* NbO₄Ti (I4̄m2, tetragonal): WC net moment 0.1 μB/atom
* (110)-oriented CsCl-type BeCo surface, 7.3 Å slab: GGA-PBEsol net moment 0.4 μB/atom
* ClCs₂PTi (P6̄m2, hexagonal): GGA-PBEsol net moment 0.4 μB/atom
* MnNiSe₂ (R3m, rhombohedral), isolated sheet, thickness of 4 layers: rev-vdW-DF2 net moment 0.8 μB/atom
* (100)-oriented BrMnP surface (Pca2₁, orthorhombic), 11.7 Å slab: GGA-PBE (remark: not the ground state) net moment 0.8 μB/atom
* alpha-iron: GGA-PBE net moment 2.2 μB/atom; vs experiment: saturation moment per atom = 2.2 μB (bulk)
* L12 Ni3Mn (Pm-3m), (111) surface, 8.1 Å film: GGA-PBE net moment 1.3 μB/atom
* O₂Sm₂Te (I4/mmm, tetragonal): GGA-PBEsol net moment 2.0 μB/atom
* Ni₃Pt, (111)-oriented slab, ca. 8 Å thick, outermost platinum exchanged for germanium: GGA-PBE net moment 0.4 μB/atom
* (110)-oriented AlCo₂Rh surface (Pmmm, orthorhombic), 4.2 Å slab: DFT-LDA net moment 0.9 μB/atom
* L12 FeNi3 (Pm-3m): GGA-PBE net moment 1.2 μB/atom; vs experiment: saturation moment per atom = 1.22 μB (single crystal, 300 K, atomically ordered, volume magnetization)
* BiO₆Ru₂Ti (R3, rhombohedral): GGA-PBE net moment 0.1 μB/atom
* Cl₄Cr₃InO₄, isolated sheet: HSE03 net moment 0.8 μB/atom
* ruthenium, (0001)-oriented slab, ca. 8 Å thick, outermost ruthenium exchanged for iron: vdW-DF-cx net moment 1.1 μB/atom
* Fe₄Ni (Fmmm, orthorhombic): GGA-PBE net moment 2.1 μB/atom; vs experiment: Fe0.8Ni0.2 (alloy): saturation moment per atom = 2.22 μB
* IrCoCdSi (P4mm), (110) surface, 8.0 Å film: r2SCAN meta-GGA net moment 0.2 μB/atom
* (100)-oriented rutile vanadium dioxide surface, 9.1 Å slab: r²SCAN+rVV10 net moment 0.3 μB/atom
* (100)-oriented AgCeSb₂ surface (P4/nmm, tetragonal), 8.7 Å slab: r2SCAN meta-GGA net moment 0.2 μB/atom
* MgMnS2 (Cm), (010) surface, 7.3 Å film: SCAN (remark: not the ground state) net moment 1.2 μB/atom
* Cd3CoS4 (Amm2): RPBE net moment 0.4 μB/atom
* (100)-oriented CaFe₂P₂ surface (I4/mmm, tetragonal), 3.8 Å slab: GGA-PBEsol net moment 0.7 μB/atom
* CoNiPdPt (P4mm, tetragonal): GGA-PBE net moment 0.8 μB/atom
* (100)-oriented NiPt surface (C2/m, monoclinic), 8.7 Å slab: GGA-PBE net moment 0.6 μB/atom
* Fe₃Sn (Fm3̄m, cubic): GGA-PBEsol net moment 1.5 μB/atom; vs experiment: Fe3Sn (P63/mmc): saturation moment per atom = 1.7 μB (single crystal, 2 K, SQUID magnetometry)
* MnNb (Cmmm, orthorhombic): DFT-LDA net moment 0.2 μB/atom
* Co2PdNi (Pmmm), (110) surface, 8.3 Å film: GGA-PBE net moment 1.2 μB/atom
* (100)-oriented AgCo₂Cu₄ surface (C2/m, monoclinic), 10.5 Å slab: r2SCAN meta-GGA net moment 0.5 μB/atom
* TiCo5 (R32): GGA-PBE (remark: doubtful) net moment 0.9 μB/atom
* B₄CoFe₃ (Imm2, orthorhombic): GGA-PBEsol net moment 0.5 μB/atom
* tetrataenite (FeNi): WC net moment 1.6 μB/atom; vs experiment: Fe0.5Ni0.5 (alloy, Fm-3m): saturation moment per atom = 1.56 μB (single crystal, 300 K, disordered, volume magnetization)
* Fe6Sn3SiGe2 (P3m1): GGA-PBE net moment 0.7 μB/atom
* rhodium aluminide, (110)-oriented slab, ca. 8 Å thick, outermost aluminum exchanged for iron: GGA-PBE net moment 1.0 μB/atom